First-principles data

| Formula | Space group | Method | Theoretical band gap [eV] | observed |
|---|---|---|---|---|
| Cu2ZrCl6 | P-3, trigonal | HSE | 2.97 | - |
| Rb2Ga2As2O7 | P-3m1 | r2SCAN+rVV10 | 4.59 | - |
| BaMg2S3 | Cc, monoclinic | HSE | 3.67 | - |
| BaSbO3 | R-3, rhombohedral | HSE | 1.65 | BaSbO3 (breathing-distorted cubic perovskite, Fm-3m): smallest direct gap 2.54 eV (powder, 300 K, diffuse reflectance spectroscopy) |
| Sr2AuAs | Fm-3m | HSE | 0.80 | - |
| KZrS2 | R-3m | r²SCAN | 0.00 | - |
| KGaSbH | Pmn21, orthorhombic | HSE | 1.56 | - |
| SrSiH6 | R-3, rhombohedral | G0W0 with spin-orbit coupling | 4.29 | - |
| K2ZnSiSe4 | I-42m, tetragonal | HSE | 3.42 | - |
| Pa2Re3Al9 | Cmcm, orthorhombic | r²SCAN | 0.00 | - |
| HgAsO3 | P-31m | r²SCAN | 1.85 | - |
| Y4PtTe3 | Pm-3m | r2SCAN+rVV10 | 0.00 | - |
| InGeS | R-3m | an optimally tuned hybrid with spin-orbit coupling | 1.18 | - |
| KLaTe2 | R-3m | DD-r2SCANH with spin-orbit coupling | 2.45 | - |
| CsNaHfO3 | I4mm | HSE | 5.09 | - |
| AGGS | I-4, tetragonal | r²SCAN | 2.32 | AgGaGeS4 (Fdd2): band gap 2.95 eV |
| antiferroelectric sodium cyanide | - | HSE | 6.88 | - |
| CaPbTi2O6 | Amm2, orthorhombic | G0W0 with spin-orbit coupling | 4.02 | - |
| BaGaBi | P-3m1, trigonal | HSE | 0.00 | - |
| CsRbLi2O2 | Immm, orthorhombic | HSE | 2.51 | - |
| BaAl2Ge2 | I4/mmm, tetragonal | r²SCAN | 0.00 | - |
| CsSrH3 | Pm-3m, cubic | r²SCAN | 3.26 | - |
| Ni2ZnSi | Fm-3m | r²SCAN | 0.00 | - |
| LiCoAs | F-43m, cubic | r²SCAN | 0.39 | - |